DFT results

r2SCAN+D3(BJ)-ATM run on trigonal LiIrO₂ in P3̄m1, No. 164 finished: cell volume per atom = 10 Å³/atom
HSE run on hexagonal HfPt₂Ga in P6₃/mmc, No. 194, (112̄0) biaxial strain, ε = +0.75% finished: electronic density of states near the Fermi level (within about 0.2 eV) = 0.302 states/eV per atom, strain energy = 1.952 meV atom⁻¹, mean biaxial stress (tension positive) = 2.408 GPa
PET-MAD-S 1.6 (machine-learned potential) run on NaSrAlH6 in F-43m finished: Voigt–Reuss–Hill shear modulus = 27.18 GPa, Young's modulus (Voigt–Reuss–Hill average) = 62.82 GPa, elastic constant C11 = 65.68 GPa, elastic constant C12 = 12.80 GPa, elastic constant C44 = 27.68 GPa, Poisson's ratio (Voigt–Reuss–Hill average) = 0.156
r2SCAN+rVV10 run on ScGe2InSe5 in P3m1 finished: cell volume per atom = 25 Å³/atom
r2SCAN+rVV10 run on Nb2Mn3Si in R-3m finished: cell volume per atom = 13 Å³/atom
DFT-LDA run on trigonal InAl₃N₃As in P3m1, No. 156 (remark: doubtful: it includes the strain energy of another functional's geometry) finished: formation energy per atom = -0.7 eV per atom
EDIP (force field) run on 4H-silicon carbide in P6₃mc, No. 186, (101̄0) biaxial strain, ε = +1.5% finished: cell volume per atom = 11 Å³/atom; vs lab value: unstrained SiC (R3m): volume = 10.34 Å³/atom (diffraction)
GGA-PBEsol run on triclinic K₃H₃Br₂ClI₃ in P1, No. 1 finished: mean electronic dielectric constant ε_∞ = 2.754, directionally averaged long-wavelength refractive index = 1.659
TM run on Cr3Si-type Ta₃Pt finished: cell volume per atom = 17 Å³/atom
HISS+SOC run on LaPdSi in P-6m2, +1.2% uniaxial strain along [1-100] finished: computed electronic band gap = 0.0 eV
HSE run on orthorhombic VCu₂ in Immm, No. 71 finished: formation energy per atom = 0.2 eV per atom
GGA-PBEsol run on hexagonal cadmium sulfide, -1% uniaxial deformation along [0001] finished: wavenumber of the lowest-lying optical phonon at the Brillouin zone centre (negative if imaginary) = 41.33 1/cm